Simulation summary

Fe₃B₀.₅C₀.₅ (Pnma), random alloy by DFT-r2SCAN → mean atomic volume 10 A^3/atom
Y₀.₇₃₃Ba₀.₂₆₇Si (Cmcm), random alloy by DFT-r2SCAN → mean atomic volume 24 A^3/atom
Cu₂Zn₀.₉₁₇Mg₀.₀₈₃SiSe₄ (Pmn2₁), random alloy by DFT-r2SCAN → mean atomic volume 21 A^3/atom
OsOBrCl (Imm2) by r2SCAN+rVV10 → mean atomic volume 19 A^3/atom
NdMnGeH (P4/nmm) by DFT-r2SCAN → mean atomic volume 17 A^3/atom
CuIn₀.₆₂₅B₀.₃₇₅S₂ (I-42d), random alloy by DFT-r2SCAN → mean atomic volume 18 A^3/atom
HoFeC₂ (Amm2) by DFT-r2SCAN → mean atomic volume 12 A^3/atom
Ba3Sc4O9 (R-3m) by DFT-r2SCAN → mean atomic volume 14 A^3/atom
Bi₂Sb₂GeTe₇ (P-3m1), random alloy by r2SCAN+rVV10 → mean atomic volume 33 A^3/atom
ZnSn(Sb₀.₁₀₄P₀.₈₉₆)₂ (I-42d), random alloy by r2SCAN+rVV10 → mean atomic volume 23 A^3/atom
CaLaRh (P3m1) by r2SCAN+rVV10 → mean atomic volume 32 A^3/atom
(Bi₀.₉₆₆₅B₀.₀₃₃₅)₂Te₃ (R-3m), random alloy by r2SCAN+rVV10 (remark: The cell didn't keep the structure that is given, since its atoms moved up to 1.2 Å from their sites, so its values are those of a distorted form) → mean atomic volume 35 A^3/atom
HgAlBr₄ (P-1) by r2SCAN+rVV10 → mean atomic volume 31 A^3/atom
Si(S₀.₁₁₁Se₀.₈₈₉)₂ (Ibam), random alloy by r2SCAN+rVV10 → mean atomic volume 28 A^3/atom
double perovskite Sr₂MgReO₆ by DFT-r2SCAN → mean atomic volume 12 A^3/atom [observed: Sr2MgReO6 (I4/mmm): volume = 12.30 Å³/atom (diffraction)]
MgZnO (87.7% Mg) (Fm-3m), random alloy by DFT-r2SCAN → mean atomic volume 9 A^3/atom